compound & space group & case & method & remark & result & lab value \\
\hline
Fe$_4$NiPt$_3$ (110) surface & P4/mmm, No. 123 & film thickness 5.6 Å & HSEsol & - & calculated E$_{gap}$ 0.0 eV & - \\
Ge$_7$Sn$_5$ & P2, No. 3 & neutral Ge vacancy (site 2 of 4), 24-atom simulation cell & r²SCAN & - & mean radial displacement of the defect's first coordination shell (positive outward) -0.524 Å; max. displacement of host atoms 2.268 Å & - \\
Y2RhAl8 & P4/mmm & Zn substituting for Al (site 3 of 3), 3.12% Zn & r²SCAN & - & lattice parameter along the a axis 4.257 Å; lattice parameter c 11.17 Å; average distance from the dopant site to its 11 nearest neighbors 2.869 Å; volume change per atom -0.160 % & - \\
Y2Au2Bi & P4/mbm & (101) surface, 10.3 Å film & GGA-PBEsol & - & γ$_{surf}$ 1.1 J/m2 & - \\
Al$_2$TaTi & P4/mmm, No. 123 & - & HSE12s & - & DOS within ~0.4 eV of E$_F$ 0.459 states/eV per atom & - \\
Hf$_2$Si & I4/mcm, No. 140 & substitutional Zr impurity at the Hf site, substituted fraction x = 1/16 & HSE & - & DOS within ~0.4 eV of E$_F$ 0.304 states/eV per atom & - \\
AgLa$_2$Ni$_3$Si$_4$ & P$\bar{4}$m2, No. 115 & neutral Ag self-interstitial, 30-atom supercell, referenced to the pure elements & HSE & doubtful: it includes the strain energy of another functional's geometry & formation energy E$_f$ 1.7 eV & - \\
Cu$_3$In$_4$Ni$_5$ & P2/m, No. 10 & substitutional Al impurity at the In site (next to 3 Cu and 7 Ni), substituted fraction x = 1/8 & r2SCAN-L & - & substitutional energy -1.1 eV & - \\
Pt2AuGa2 & P4/mbm & - & HSE & - & calculated E$_{gap}$ 0.0 eV & - \\
RuB2 & Pmmn & - & HSE & - & bulk modulus K 313 GPa & bulk modulus = 281 GPa (X-ray diffraction under pressure) \\
matlockite-type BaFI & P4/nmm, No. 129 & - & PET-OMAD-S (machine-learned potential) & - & V/N 28 Å³ per atom & volume = 28.74 Å³/atom (diffraction) \\
Al$_3$Fe$_2$Ir & P4/mmm, No. 123 & - & GGA-PBEsol & - & C13 144.1 GPa; C33 340.9 GPa; C44 148.2 GPa; maximum local spin moment 0.641 μ_B; Poisson's ratio from the Hill-averaged bulk and shear moduli 0.248; longitudinal sound velocity v$_l$ (polycrystalline) 6.544 km/s & - \\
CaNa$_2$O$_4$Zn$_2$ & C2/m, No. 12 & - & HSE & - & calculated largest gap near E$_F$ 3.405 eV; calculated energy gap between occupied and unoccupied states 3.405 eV & - \\
CuMo$_2$Ru (110) surface & P4mm, No. 99 & film thickness 4.5 Å & HSE & - & calculated E$_{gap}$ 0.0 eV & - \\
PtS$_2$Se$_2$Sn & C2, No. 5 & - & GGA-PBEsol & - & ΔH$_f$ -0.2 eV/atom & - \\
CoGaMn$_2$ & F$\bar{4}$3m, No. 216 & substitutional Ti impurity at the Co site, substituted fraction x = 1/8 & PBEsol+DMFT & - & maximum dynamically screened moment of a d shell in the paramagnetic state 3.293 μ_B; max. d-shell μ$_{inst}$ 3.514 μ_B & - \\
AlCuSe$_2$ (101) surface & P4$_2$/m, No. 84 & film thickness 12.5 Å & GGA-PBEsol & - & γ$_{surf}$ 0.4 J/m2 & - \\
Fe$_2$Na$_2$OSe$_2$ & I4/mmm, No. 139 & neutral Na vacancy, 35-atom simulation cell & GGA-PBEsol & - & DOS within ~0.4 eV of E$_F$ 0.653 states/eV per atom; spin polarization P close to the Fermi level -28.67 %; total spin moment m$_s$ of the cell 37.02 μ_B; maximum local spin moment 3.085 μ_B & - \\
Ge$_2$SnTe$_6$ (010) surface & C2/c, No. 15 & film thickness 12.3 Å & PET-OMat-S (machine-learned potential) & - & γ$_{surf}$ 0.2 J/m2 & - \\
KO3Br & R3m & (11-20) surface, 11.9 Å film & DFT-LDA & - & calculated E$_{gap}$ 3.4 eV & - \\
HfSn3SSe7 & P3m1 & Te substituting for Se (site 4 of 7), 1 in 21 & rev-vdW-DF2 & - & substitutional energy 0.5 eV & - \\
AgPt$_6$Sn & P4/mmm, No. 123 & - & HSEsol & - & DOS within ~0.4 eV of E$_F$ 0.668 states/eV per atom & - \\
La4YIn5 & P4/mmm & (110) surface, 8.1 Å film & r2SCAN+D3(BJ)+SOC & doubtful: the cell's symmetry or starting geometry may have kept it from a lower structure & E$_{vac}$ − E$_F$ 3.4 eV & - \\
GaAl4P4As & Cm & - & GGA-PBEsol & - & bulk modulus K 83 GPa & - \\